First-principles data

crystal; space group; system; functional; remark; result; measured
Ca2MgAsSb; Cmc2_1, #36; -; DFT-r2SCAN; -; "lattice constant a 4.407 Å; lattice constant b 16.54 Å; c-axis lattice parameter 7.670 Å; mass density 3.578 g/cm3; average nearest-neighbor distance 2.818 Å"; -
AgAl3; P2/c, #13; -; DFT-r2SCAN; -; "lattice constant a 4.969 Å; lattice constant b 5.766 Å; c-axis lattice parameter 4.871 Å; mass density 4.790 g/cm3; average nearest-neighbor distance 2.797 Å; β (conventional cell) 110.3 °"; -
Sc2TiNbGe2; P-4m2, #115; -; DFT-r2SCAN; -; "lattice constant a 3.910 Å; c-axis lattice parameter 7.349 Å; mass density 5.556 g/cm3; average nearest-neighbor distance 2.783 Å"; -
H2CdO2; Cm, #8; +2% isotropic strain within the (001) plane; DFT-r2SCAN; -; "lattice constant a 6.707 Å; lattice constant b 10.43 Å; c-axis lattice parameter 3.410 Å; mass density 4.805 g/cm3; average nearest-neighbor distance 1.231 Å; shortest Cd–neighbor distance in the first coordination shell 2.264 Å"; "H2CdO2 (Cm): b = 10.223 Å (X-ray diffraction, on the paper's own axes); unstrained H2CdO2 (γ, Cm): density 4814 kg/m³ (293 K)"
wurtzite CdO; -; -; DFT-r2SCAN; -; "lattice constant a 3.652 Å; c-axis lattice parameter 5.627 Å; mass density 6.562 g/cm3; average nearest-neighbor distance 2.190 Å; average distance between Cd and its 4 nearest neighbours 2.198 Å"; CdO (cubic, Fm-3m): density 8150 kg/m³ (298 K)
CsIO3; Pmn2_1, #31; -; DFT-PBEsol; -; "lattice constant a 6.525 Å; lattice constant b 4.583 Å; c-axis lattice parameter 6.533 Å; mass density 5.232 g/cm3"; CsIO3 (monoclinic): density 4.85 g/cm³
LaCO3F; P-62m, #189; -; DFT-r2SCAN; -; "lattice constant a 7.255 Å; c-axis lattice parameter 4.922 Å; mass density 4.839 g/cm3; average nearest-neighbor distance 1.654 Å; average distance between La and its 11 nearest neighbours 2.632 Å"; -
Mo6AlGe; Pm-3, #200; -; DFT-r2SCAN; -; "lattice constant a 4.940 Å; mass density 9.303 g/cm3; average nearest-neighbor distance 2.542 Å"; -
TaNi2Si2; I4/mmm, #139; under an applied pressure of 10 GPa; DFT-r2SCAN; -; "lattice constant a 3.521 Å; c-axis lattice parameter 9.787 Å; mass density 9.705 g/cm3; average nearest-neighbor distance 2.307 Å; average distance from the Ta site to its 16 nearest neighbors 2.873 Å"; -
SrZrN2; R-3m; +1.2% biaxial strain in the (0001) plane; DFT-HSE06; -; "lattice constant a 3.403 Å; c-axis lattice parameter 17.63 Å; mass density 5.826 g/cm3; average nearest-neighbor distance 2.376 Å; shortest Sr–neighbor distance in the first coordination shell 2.644 Å; longest Sr–X distance (X = first-shell neighbor) 2.644 Å"; unstrained SrZrN2 (R-3m): a = 3.373, c = 17.676 Å (powder X-ray diffraction)
In4N2PAs; P3m1, #156; -; DFT-r2SCAN; -; "lattice constant a 3.874 Å; c-axis lattice parameter 12.82 Å; mass density 5.908 g/cm3; average nearest-neighbor distance 2.313 Å"; -
YbNi4Cd; F-43m; -; DFT-r2SCAN; -; "lattice constant a 6.930 Å; mass density 10.38 g/cm3; average nearest-neighbor distance 2.581 Å; shortest Yb–neighbor distance in the first coordination shell 2.874 Å; longest Yb–X distance (X = first-shell neighbor) 3.001 Å"; a = 6.983 Å
SiC; Imm2; +0.75% biaxial strain in the (010) plane; DFT-PBEsol; -; "lattice constant a 3.108 Å; lattice constant b 9.322 Å; c-axis lattice parameter 4.535 Å; mass density 3.041 g/cm3; average nearest-neighbor distance 1.757 Å; shortest Si–neighbor distance in the first coordination shell 1.912 Å"; unstrained SiC (2H wurtzite, P63mc): density 3.2 g/cm³ (single crystal, X-ray density, X-ray diffraction)
ScAl2CNO; R-3m, #166; +3% [11-20] uniaxial strain; DFT-r2SCAN; -; "lattice constant a 3.237 Å; c-axis lattice parameter 44.03 Å; mass density 3.455 g/cm3; average nearest-neighbor distance 1.962 Å; shortest O–neighbor distance in the first coordination shell 1.848 Å; longest O–X distance (X = first-shell neighbor) 1.848 Å"; -
Cd5Hg3S8; P3m1, #156; -1% isotropic strain within the (0001) plane; DFT-HSE06; -; "lattice constant a 4.137 Å; c-axis lattice parameter 27.42 Å; mass density 5.805 g/cm3; average nearest-neighbor distance 2.543 Å; shortest Cd–neighbor distance in the first coordination shell 2.537 Å; longest Cd–X distance (X = first-shell neighbor) 2.552 Å"; -
NiAlGe; P4/nmm; -; DFT-r2SCAN; -; "lattice constant a 3.948 Å; c-axis lattice parameter 5.495 Å; mass density 6.138 g/cm3; average nearest-neighbor distance 2.471 Å"; -
Mg2CdZn2S5; R3m; -; DFT-HSE06; -; "lattice constant a 3.967 Å; c-axis lattice parameter 48.68 Å; mass density 3.395 g/cm3; average nearest-neighbor distance 2.404 Å"; -
NaGdSe2; R-3m; -2.4% biaxial strain in the (0001) plane; DFT-PBEsol; -; "lattice constant a 4.032 Å; c-axis lattice parameter 21.03 Å; mass density 5.689 g/cm3; average nearest-neighbor distance 2.881 Å; shortest Na–neighbor distance in the first coordination shell 2.983 Å; longest Na–X distance (X = first-shell neighbor) 2.983 Å"; unstrained NaGdSe2 (α-NaFeO2 type, R-3m): a = 4.166, c = 20.82 Å (hexagonal axes)
Al3GaC2O2; Fmm2, #42; -; DFT-r2SCAN; -; "lattice constant a 6.555 Å; lattice constant b 6.626 Å; c-axis lattice parameter 8.410 Å; mass density 3.758 g/cm3; average nearest-neighbor distance 1.914 Å; shortest Ga–neighbor distance in the first coordination shell 1.905 Å"; -
Ag2Ga2S3Te; C2, #5; +1.5% isotropic strain within the (001) plane; DFT-HSE06; -; "lattice constant a 12.36 Å; lattice constant b 5.923 Å; c-axis lattice parameter 5.963 Å; mass density 4.974 g/cm3; average nearest-neighbor distance 2.414 Å; shortest Te–neighbor distance in the first coordination shell 2.595 Å"; -
CuMoO4-III; P-1; -; DFT-r2SCAN; "not the ground state; doubtful: two programs disagree under PBEsol"; lattice constant a 4.746 Å; a = 4.737, b = 4.872, c = 5.864 Å (crystal structure determination, on the paper's own axes)
SnBr2; C2/m, #12; -; r2SCAN+rVV10; -; "lattice constant a 13.16 Å; lattice constant b 4.261 Å; c-axis lattice parameter 10.02 Å; mass density 4.941 g/cm3; average nearest-neighbor distance 2.886 Å; β (conventional cell) 91.86 °"; SnBr2 (Pnma): density 4.923 g/cm³
Hf4IrAu; P4/mmm, #123; -; DFT-r2SCAN; -; "lattice constant a 3.243 Å; c-axis lattice parameter 11.13 Å; mass density 15.64 g/cm3; average nearest-neighbor distance 2.896 Å; shortest Au–neighbor distance in the first coordination shell 2.959 Å; longest Au–X distance (X = first-shell neighbor) 3.243 Å"; -
Zr3S2Te4; P3m1, #156; -; rVV10; -; "lattice constant a 3.898 Å; c-axis lattice parameter 19.55 Å; mass density 5.474 g/cm3; average nearest-neighbor distance 2.782 Å"; -